1. BaRhCoAs2 (space group No. 119): DFT (PBEsol) cell volume per atom 19.7 A^3/atom
2. BaSnS3 (space group C2/m): DFT (PBEsol) cell volume per atom 25.1 A^3/atom
3. MgAg2PbS4 (space group No. 111): DFT (PBEsol) cell volume per atom 23.9 A^3/atom
4. delafossite silver gallium oxide (space group No. 166): PET-MAD-S 1.6 (machine-learned potential) cell volume per atom 12.0 A^3/atom; vs expt.: AgGaO2 (Pna21): volume = 13.59 Å³/atom (293 K, diffraction)
5. KGaC2O6 (space group No. 148): vdW-DF2 cell volume per atom 12.5 A^3/atom
6. ZrTi2Ag (space group No. 123): vdW-DF-C09 cell volume per atom 18.0 A^3/atom
7. BaRh2GaAs (space group No. 107): PET-OMat-S (machine-learned potential) cell volume per atom 21.9 A^3/atom
8. HgCd2S2Te (space group P3m1): DFT (r2SCAN) cell volume per atom 28.6 A^3/atom